monoclinic TiS3 (titanium trisulphide) (P2_1/m, monoclinic) ((001)-plane biaxial strain: -1.5%) was studied in PBE+D3(BJ), where its lattice constant a equals 4.824 angstrom, its unit-cell edge length b equals 3.324 angstrom, its lattice parameter c equals 8.719 angstrom, its D_calc equals 3.447 g/cm^3, its mean nearest-neighbour (NN) spacing equals 2.245 angstrom and its shortest Ti–X distance (X in the first shell) equals 2.445 angstrom. In the lab, TiS3 (P21/m) shows a = 4.968, b = 3.401, c = 8.81 Å (295 K, powder X-ray diffraction, on the paper's own axes). In the lab, unstrained TiS3 (P21/m) shows a density of 3.25 g/cm³ (x-ray). Within PBEsol, FeOsBi2I2 (P2/m) is found to have an electronic DOS in a window of about ±0.2 eV centered on the Fermi energy of 0.656 states/eV per atom, a spin polarisation of the electronic states near the Fermi level of -16.61 % and a largest single-site spin moment (m_max) of 0.554 μB. Within GW (G₀W₀@PBE), monoclinic caustic soda (P2_1/m, monoclinic) ((001)-plane biaxial strain: +2%) is found to have a calculated minimum direct energy gap of 5.818 eV. Within LDA, Rh (elemental rhodium) is found to have a bulk modulus of 320 GPa. Measurements on it find a bulk modulus of 270.4 GPa (300 K). cubic ReZn (Pm-3m, cubic) was studied in PBE, where its electronic DOS in a window of about ±0.2 eV centered on the Fermi energy equals 0.864 states/eV per atom and its average electron speed at the Fermi level equals 5.565 10⁵ m/s. rhombohedral In4GaP3Sb2 (R3m, rhombohedral) ((0001)-plane biaxial strain: +1.5%) was studied in LAK, where its calculated band-gap energy equals 0.0 eV. Within PBE, tetragonal FeIr2Ni4Ge (P4/mmm, tetragonal) is found to have a magnetic moment of 0.7 Bohr magnetons per atom. trigonal V3S4Se2 (P-3m1, trigonal) was studied in PBE+D2 (remark: doubtful), where its electronic DOS in a window of about ±0.2 eV centered on the Fermi energy equals 0.750 states/eV per atom. Within PBE, orthorhombic Ta2NbAl9 (Fmmm, orthorhombic) is found to have an enthalpy of formation of -0.4 eV/atom. Within r2SCAN+rVV10, galena (lead monosulfide) (remark: without LO-TO splitting) is found to have a maximum zone-center phonon frequency (no LO-TO splitting) of 77 cm-1. When it is measured, the highest zone-centre phonon is 65 cm⁻¹ (at 300 K). Within PBE+D3(BJ), InN (indium mononitride) ((0001)-plane biaxial strain: +1.5%) is found to have an atomic volume of 16 Å³ per atom. As measured, unstrained InN (P63mc) has a volume of 15.39 Å³/atom (diffraction). cubic NiRu3Si8 (Pm-3m, cubic) was studied in PET-OMat-S (machine-learned potential), where its polycrystalline P-wave velocity equals 6.451 km s⁻¹, its polycrystalline shear wave velocity equals 3.049 km s⁻¹ and its Debye temperature from elastic constants equals 415.8 K. Within LDA, cubic MnSi (manganese silicide) (F-43m, cubic) (remark: doubtful: it includes the strain energy of another functional's geometry) is found to have an energy per atom referenced to the P213 structure of 1511 meV per atom. Within PBEsol, hexagonal MnS (manganous sulfide) (P6_3/mmc, hexagonal) (remark: doubtful) is found to have an electronic DOS in a window of about ±0.2 eV centered on the Fermi energy of 0.345 states/eV per atom. Within Stillinger-Weber (force field), rhombohedral HgCdSeTe (R3m, rhombohedral) is found to have a C44 of 18.58 GPa, a ν_VRH of 0.310, a polycrystalline P-wave velocity of 3.244 km s⁻¹, a polycrystalline shear wave velocity of 1.701 km s⁻¹ and a Debye temperature from elastic constants of 180.9 K. Within PBEsol, trigonal YLuO3 (P3m1, trigonal) is found to have an electron effective mass m* of 0.43 m₀.